Simulation summary

Task: estimate the LDA result for the (001) surface of BaAs3 (P21/c) (8.5 Å film).
Answer: VBM depth below vacuum 3.8 eV

Q: What does r2SCAN+rVV10 give for Ta substituting for Hf in Ba2HfSe4 (P21/m) (1 in 4)?
A: The net μ<sub>spin</sub> per cell is 1 μB and the maximum spin magnetic moment on a single atom is 0.486 μB.

Task: estimate the HSE06+D3(BJ) result for monoclinic ordered GaTe<sub>0.5</sub>S<sub>0.5</sub> (Cm, no. 8).
Answer: calculated E<sub>gap</sub> 1.3 eV

Task: estimate the HSE result for the (100) face of orthorhombic Ag<sub>2</sub>TlAsS<sub>4</sub> (I222, no. 23) (10.0 Å film).
Answer: calculated E<sub>gap</sub> 2.2 eV

Task: estimate the r²SCAN result for Cd<sub>In</sub> in trigonal La<sub>2</sub>Pd<sub>4</sub>InAl (P-3m1, no. 164) (1 in 4).
Answer: substitution energy 0.5 eV

Task: estimate the SevenNet-0 (machine-learned potential) result for monoclinic SrAgTaS<sub>4</sub> (P2<sub>1</sub>/m, no. 11) (remark: doubtful: it relaxed to a cell whose proportions differ from the given one's by over 8%).
Answer: E<sub>form</sub> -1.1 eV atom⁻¹

Q: What does rVV10 give for Si<sub>Sn</sub> (3-fold site) in monoclinic Sn<sub>3</sub>O<sub>4</sub> (P2<sub>1</sub>/c, no. 14) (1 in 12)?
A: The calculated largest eigenvalue gap in the neighborhood of the Fermi level is 1.309 eV and the calculated energy separation between the highest filled and lowest empty states is 1.309 eV.
In the lab, Sn3O4 (P21/c) shows a band gap of 2.46 eV (powder, nanostructure, UV-vis diffuse reflectance).

Task: estimate the optB86b-vdW result for the (010) face of orthorhombic KAu<sub>3</sub>Sn<sub>3</sub> (Pmmn, no. 59) (11.5 Å film) (remark: doubtful: it includes the strain energy of another functional's geometry).
Answer: surface energy per unit area 0.7 J/m2

Q: What does HISS give for the (11-20) face of hexagonal ZrCuSn (P6<sub>3</sub>mc, no. 186) (6.6 Å film)?
A: The electronic density of states near the Fermi level (within about 0.2 eV) is 0.598 states/eV per atom.

Task: estimate the r²SCAN result for Se<sub>As</sub> (next to 3 Al and 1 In) in orthorhombic InAl<sub>2</sub>As<sub>3</sub> (Cmc2<sub>1</sub>, no. 36) (5.56% Se).
Answer: a-axis length 12.37 angstrom, lattice constant b 7.125 angstrom, cell length c 6.727 angstrom, avg. dopant–NN distance (4 neighbors) 2.601 angstrom and change in cell volume per atom 0.661 %

Task: estimate the GGA-PBEsol result for Sn<sub>Si</sub> in cubic Sc<sub>3</sub>SiC (Pm-3m, no. 221) (1 in 8).
Answer: electronic density of states near the Fermi level (within about 0.4 eV) 0.424 states/eV per atom

Task: estimate the GGA-PBEsol result for MgCdTe2 (I-42d).
Answer: calculated E<sub>gap</sub> 1.5 eV

Q: What does r2SCAN+SOC give for Ga<sub>Sb</sub> in tetragonal Sc<sub>4</sub>Ge<sub>2</sub>Sb (I-42d, no. 122) (1 in 4)?
A: The electronic density of states near the Fermi level (within about 0.4 eV) is 0.656 states/eV per atom.

Q: What does MACE-MPA-0 (machine-learned potential) give for La<sub>Ca</sub>[0] in orthorhombic CaLa<sub>3</sub>Pt<sub>2</sub> (Pmc2<sub>1</sub>, no. 26) (24-atom cell, from the pure elements)?
A: The formation energy is -0.1 eV.

Q: What does EV93 give for the (11-20) face of rhombohedral ZnSnSbBi (R3m, no. 160) (9.1 Å film)?
A: The electronic density of states near the Fermi level (within about 0.2 eV) is 0.103 states/eV per atom.

Task: estimate the GGA-PBEsol result for the (100) face of gamma-TeO<sub>2</sub> (P2<sub>1</sub>2<sub>1</sub>2<sub>1</sub>, no. 19) (8.6 Å film).
Answer: surface energy per unit area 0.5 J/m2

Q: What does optB86b-vdW give for the (100) face of triclinic Nb<sub>4</sub>Ru<sub>5</sub>Ir (P-1, no. 2) (8.9 Å film)?
A: The WF is 4.4 eV.

Task: estimate the optB86b-vdW result for tetragonal SrAu<sub>2</sub>Zn<sub>2</sub> (I4/mmm, no. 139).
Answer: electronic density of states near the Fermi level (within about 0.2 eV) 0.415 states/eV per atom

Task: estimate the GGA-PBEsol result for Ta (Im-3m).
Answer: Poisson's ratio (Voigt–Reuss–Hill average) 0.358, longitudinal wave velocity of the polycrystalline aggregate 4.137 km s⁻¹, polycrystalline transverse sound velocity 1.943 km s⁻¹ and Debye temperature derived from elastic moduli 250.0 K
Measurements on it find a Poisson's ratio of 0.34 (polycrystal, annealed, commercial purity), a longitudinal speed of sound of 4.16 km/s (polycrystal), a transverse speed of sound of 2036 m/s (293 K) and a Debye temperature of 250 K (calorimetric, low-temperature limit).

Task: estimate the HSE result for the (001) face of monoclinic GdBiO<sub>4</sub> (P2<sub>1</sub>/c, no. 14) (3.9 Å film).
Answer: total magnetic moment per atom 1.2 μB per atom

Task: estimate the LDA result for the (100) face of tetragonal Ag<sub>2</sub>CuSnTe<sub>4</sub> (I-42m, no. 121) (6.1 Å film) (remark: doubtful: it includes the strain energy of another functional's geometry).
Answer: surface energy per unit area 0.6 J/m2

Task: estimate the r²SCAN result for the (11-20) surface of MgCuP (P63mc) (11.8 Å film) (remark: doubtful: the cells may differ in a second way, such as a distortion that only some of them made, so their differences needn't come from the stated change).
Answer: surface energy per unit area 0.9 J/m2

Q: What does mBEEF give for the (100) surface of Al2BP2As (I-4m2) (7.3 Å film)?
A: The electron affinity χ is 4.8 eV.

Task: estimate the HSE result for a sheet of HfZrPtSe6 (Cm) (2 layers).
Answer: VBM depth below vacuum 5.8 eV